First-principles data

r2SCAN+rVV10 predicts that tetragonal Sc5Si2Te [I4/mcm, #140] has a mean atomic volume of 20 A^3/atom.
r2SCAN predicts that Ca4Al6O12Se [I-43m] has a G of 31 GPa and an elastic modulus (E) of 84 GPa.
r2SCAN gives tetragonal BeZn3O4 [I-42m, #121] an electron DOS mass of 0.29 m_e, a m*_DOS,h of 3.10 m_e, a minimum interband spacing to the next-higher band over near-edge electron states of 3.91 eV, an electron effective mass in the lightest direction of 0.29 m_e, a heaviest principal electron mass of 0.30 m_e and a magnitude of the exchange splitting of the conduction band edge of 0.00 eV.
HSEsol predicts that monoclinic GaAgTeS [Cc, #9] has a mean atomic volume of 25 A^3/atom.
RPBE predicts that a (001)-oriented surface of monoclinic Pd7Mg3As4 [C2/m, #12] has an oxygen adsorption energy calculated with the RPBE functional of 0.28 eV, a carbon adsorption energy calculated with the RPBE functional of 3.44 eV and a carbon adsorption energy minus oxygen adsorption energy calculated with the RPBE functional of 3.16 eV.
r2SCAN gives the (101) surface of CoOs [Pmma] an E_surf of 3.0 J/m².
HSE06 with spin-orbit coupling gives orthorhombic AuK2Sb [Cmcm, #63] an offset of the lowest direct bandgap above the fundamental bandgap (HSE06 hybrid functional with spin–orbit interaction) of 0.12 eV and a decrease in the HSE06 bandgap on including SOC of 0.09 eV.
r2SCAN predicts that a (0001)-oriented surface of hexagonal AlNb3C2 [P6_3/mmc, #194] has an electron work function of 3.9 eV.
band alignment in G0W0 (on r2SCAN's bands) gives a (01-18)-oriented surface of CuPt-ordered AlGaAs2 a G0W0 ionization potential of 6.04 eV and a depth of the G0W0 conduction band minimum below the vacuum level at the most stable surface of 4.06 eV.
r2SCAN predicts that hexagonal Be3BaO4 [P-62c, #190] has a G of 82 GPa and an elastic modulus (E) of 207 GPa.
r2SCAN+rVV10 predicts that monoclinic Hg3TeS2 [C2, #5] has a calculated density of 8.30 g cm⁻³, an energy above the lowest-energy combination of other phases of 25 meV per atom and an E_coh of 2.00 eV/atom.
r2SCAN predicts that the (11-1) surface of AuGa [P21/m] (remark: on (11−1), N next to Ga, H to Au and Ga) has a DFT-r2SCAN energy of side-by-side NH3 dissociation products of 0.37 eV.
r2SCAN gives orthorhombic AlCu6O8 [Immm, #71] (remark: the magnetic order is undecided) a maximum local moment m_max of 0.58 μB, a volume magnetization μ_0M of 0.06 T, a Fermi-level spin polarization magnitude of 91 % and an energy gain of the FM state over the most stable alternative spin configuration of -65 meV per magnetic atom.
r2SCAN+rVV10 predicts that orthorhombic Nb2SbO6F [Imma, #74] has a ΔH_f of -2.5 eV/atom.
r2SCAN+rVV10 predicts that tetragonal Os2Zr3Mg [P4/mmm, #123] has a bulk modulus B_0 of 140 GPa.
r2SCAN+rVV10 gives calcite-type MgCO3 a mean atomic volume of 9 A^3/atom. When it is measured, the volume is 9.29 Å³/atom (diffraction).